Computed values

Crystal, Space group, System, expt., Theory, Remark, Calculated VBM–CBM gap [eV]
Ca4FeO5, I4/m, -, -, MS-B86bl, "doubtful: the run may have ended in a false, metastable or unconverged electronic or spin state", 0.0
RhSn2, I4/mcm, "(101) surface, 6.4 Å film", "bulk RhSn2 (C16, I4/mcm): band gap 0 eV (a metal, no gap)", rev-vdW-DF2, -, 0.0
OsRuP4 (110) surface, P2/m, 5.0 Å film, -, PBEsol+DMFT, -, 0.3
WSSe, Pnnm, -, "WSSe (P3m1): optical gap 1.9 eV (film, 1 layer, 0 K, photoluminescence)", HSE06+D3, -, 1.6
Sc3RuCo2Sn3 (10-10) surface, P-62m, 19.2 Å film, -, DFT-PBEsol, -, 0.0
SrCaBi2O6, R3, -, -, HSE12, -, 1.6
TaW2Mo8, C2/m, -, -, DFT (r2SCAN), -, 0.0
Co2HfGe2, Fmmm, -, -, DFT-PBEsol, doubtful: it relaxed to a cell whose proportions differ from the given one's by over 8%, 0.0